Computed values

[DFT (PBEsol)] Ti3Se4 (space group C2/m), (010) surface, 5.2 Å film: WF = 4.65 eV
[r2SCAN meta-GGA] Hf3Fe2In (space group P4/mmm): DOS within ~0.2 eV of E_F = 0.547 states/eV per atom
[SevenNet-0 (machine-learned potential)] SnMgLi2Se3S (space group #7): formation enthalpy = -0.98 eV/atom
[BEEF-vdW] Ca6Sn2NS (space group Fm-3m): DOS within ~0.4 eV of E_F = 0.509 states/eV per atom
[DFT-LDA] V8Sn (space group I4/mmm), (101) surface, 11.5 Å film: DOS within ~0.2 eV of E_F = 1.167 states/eV per atom
[HSE06 hybrid DFT] Cu6Pt (space group #166), Pt_Cu[0] defect (site 2 of 3), Cu-rich environment, 28 atoms per supercell (remark: doubtful: it includes the strain energy of another functional's geometry): defect formation enthalpy ΔH_f = 0.50 eV
[HSE06 hybrid DFT] Pd2Ni (space group Immm) (remark: doubtful: it includes the strain energy of another functional's geometry): formation enthalpy = -0.19 eV/atom
[r2SCAN meta-GGA] Cu4AgPtNi2 (space group #25): transverse sound velocity v_t of the polycrystalline aggregate = 2.316 km/s, Debye temperature derived from elastic moduli = 334.6 K
[r2SCAN+D3(BJ)] wurtzite InAs (space group P63mc), Ti substituting for In, 1 in 18 (remark: doubtful: it includes the strain energy of another functional's geometry): energy of substitution = 0.13 eV
[DFT (PBEsol)] Ca5Mg (space group P-62m), neutral Mg vacancy, 36-atom cell, Ca-rich: defect formation enthalpy ΔH_f = 1.24 eV
[rVV10] Cu2LaSb2S2O4 (space group #139), V_Sb[0] defect, 44-atom supercell: DOS within ~0.4 eV of E_F = 0.447 states/eV per atom
[MS0] TaAsTe (space group #71), (001)-oriented surface, t_film = 12.9 Å: computed energy band gap = 0.00 eV
[HSE06 hybrid DFT] wurtzite GaP (space group #186), Au_Ga defect, 1 of 18 replaced: computed width of the largest electronic gap close to E_F = 1.739 eV, computed energy separation between the highest filled and lowest empty states = 0.000 eV [experimental value: GaP (P63mc): band gap = 2.19 eV (nanostructure, film, 10 K, photoluminescence excitation)]
[r2SCAN+rVV10] SnNbS2Se2 (space group #164), Fe_Sn defect, 1 of 4 replaced: lattice parameter a = 3.561 angstrom, c-axis length = 11.83 angstrom, volumetric strain based on volume per atom = -3.849 %
[DFT (PBEsol)] AgAu2Nb (space group #8), V_Nb[0] defect, 36-atom supercell, elemental reference states: defect formation enthalpy ΔH_f = 1.50 eV
[DFT (PBEsol)] CuAu-I-type MnPt, vanadium dopant on a platinum site, 1 of 16 replaced: DOS within ~0.4 eV of E_F = 0.715 states/eV per atom, spin polarisation near the Fermi level = 5.76 %, cell spin magnetic moment = 1.201 μ_B, largest local magnetic moment (spin contribution) = 3.427 μ_B
[r2SCAN meta-GGA] SnSi4C (space group #8), V_Sn[0] defect (next to 4 Si), 36-atom supercell: mean radial displacement of the defect's first coordination shell (positive outward) = -0.349 angstrom, greatest distance moved by any host atom = 0.614 angstrom
[DFT (PBEsol)] Zr12PS19Te4, sheet (remark: doubtful): WF = 6.01 eV
[HSE06 hybrid DFT] NbRbAsO5Cl (space group #129), V_Cl[0] defect, 36-atom supercell: computed width of the largest electronic gap close to E_F = 3.763 eV, computed energy separation between the highest filled and lowest empty states = 1.156 eV, cell spin magnetic moment = 1 μ_B, largest local magnetic moment (spin contribution) = 0.426 μ_B
[DFT-LDA] FeCoN2 (space group P-4m2): volume per atom = 9.0 A^3/atom
[DFT-LDA] HgAg2GeS4 (space group #121), Se_S defect, 1 of 16 replaced (remark: doubtful: it includes the strain energy of another functional's geometry): energy of substitution = 0.34 eV
[MS0] Sc4HfAl2 (space group R-3m), (10-11) surface, 8.2 Å film: DOS within ~0.2 eV of E_F = 1.334 states/eV per atom
[r2SCAN meta-GGA] AlIn2Sb3 (space group #59), (001)-oriented surface, t_film = 10.5 Å (remark: doubtful: it includes the strain energy of another functional's geometry): surface energy per unit area = 0.33 J m⁻²
[HISS] TlYSSe (space group #186), (11-20)-oriented surface, t_film = 4.0 Å: ionization potential (IP) = 6.23 eV
[revTPSS] VYSe4 (space group #88): volume per atom = 24.9 A^3/atom
[MS-B86bl] Mo2V3 (space group #166), (11-20)-oriented surface, t_film = 8.5 Å: DOS within ~0.2 eV of E_F = 1.082 states/eV per atom
[SevenNet-l3i5 (machine-learned potential)] CoFe7 (space group #139), Ni_Fe defect (site 1 of 3), 1 of 28 replaced: energy of substitution = 0.32 eV
[optPBE-vdW] CuPt3Ca2As4 (space group #21), Pb_As defect (site 2 of 3), 1 of 12 replaced (remark: doubtful: it includes the strain energy of another functional's geometry): energy of substitution = 0.91 eV
[PET-OMAD-S (machine-learned potential)] SrCaNH (space group Imma): bulk modulus = 55 GPa
[r2SCAN+SOC] SnAu2Mg4 (space group #166), (0001)-oriented surface, t_film = 7.7 Å: WF = 3.27 eV
[HISS] α-Cu3V2O8 (space group P-1), Be substituting for Cu (5-fold site), 1 in 6 (remark: doubtful: the cell isn't fully relaxed): computed width of the largest electronic gap close to E_F = 3.886 eV, computed energy separation between the highest filled and lowest empty states = 3.886 eV, cell spin magnetic moment = 5 μ_B, largest local magnetic moment (spin contribution) = 0.820 μ_B [experimental value: undoped Cu3V2O8 (P-1): band gap = 2.18 eV (powder, diffuse reflectance)]
[r2SCAN+D3(BJ)] In2Te3 (space group #12), isolated sheet, 1L: energy of cleavage = 0.25 J m⁻²